Calculated properties

## Li8Au (space group I4/mmm, #139)
r²SCAN results
elongation of the equilibrium crystal shape: 1.06
flatness of the Wulff polyhedron: 1
Wulff area ratio A_{hkl}/A_total for the dominant form: 31 %
average surface energy of the equilibrium crystal shape: 0.50 J m-2
formation energy at a particle size of 5 nm: -0.094 eV per atom
Wulff shape sphericity Ψ: 0.94

## Cs2SrTa2O7 (space group I4/mmm)
r²SCAN results
B_0: 69 GPa

## barium zincate (BaZnO2) (space group Cmcm, #63)
r2SCAN, of the electrons alone, at long wavelengths results
optical anisotropy Δn: 0.086
refractive index n: 2.031

## scandium(III) sulfide (Sc2S3) (space group Fddd, #70), copper on the scandium site
the study of a defect (r2SCAN, against HSE06's band edges) results
mid-gap defect formation energy in the most favourable chemical-potential limit: 1.33 eV

## ErPdGa (space group Pnma, #62), (101) slab
RPBE results
RPBE molecular adsorption energy of O2: -3.68 eV

## ZrPdAl (space group Amm2, #38), neutral aluminum vacancy
GGA-PBEsol results
total magnetic moment difference (cell with one vacancy minus perfect cell): 0.31 Bohr magnetons

## CaLaGa3O7 (space group P21)
r²SCAN results
ion-clamped dielectric constant (r²SCAN): 3.45

## Be2SnGeAs4 (space group I-4)
r²SCAN results
density ρ: 5.03 g/cc
ΔE vs. competing phases: 11 meV per atom
cohesive energy of the solid: 3.51 eV per atom

## Sn5Te7 (space group C2/m), interstitial Cl
r2SCAN+rVV10 results
remark: with the framework broken
E_bind (single Cl interstitial): 0.61 eV

## K2MgCl4 (space group I4/mmm, #139)
r²SCAN results
average volume per atom: 27.2 Å^3/atom

## SrB4Se7 (space group Pmn21, #31)
r²SCAN results
density ρ: 4.89 g/cc
ΔE vs. competing phases: 40 meV per atom
cohesive energy of the solid: 4.22 eV per atom

## YAlC (space group Cmcm, #63), (111) slab
vdW-DF3-opt2 results
E_vac − E_F: 3.80 eV

## HT-clinoenstatite magnesium metasilicate
r²SCAN results
average volume per atom: 10.7 Å^3/atom
measured: MgSiO3 (Pbca): volume 10.39 Å³/atom (diffraction)

## BaNi2Ge2 (space group I4/mmm, #139), (001) slab
r²SCAN results
adsorption energy E_ads of F at the r2SCAN level: -2.445 eV

## GdV2O4 (space group Fddd, #70)
r2SCAN+U+rVV10 results
magnetization M: 0.00 μB per atom

## In2MoO6 (space group P42/mnm, #136), (110) slab
r²SCAN results
surface energy: 0.82 J m-2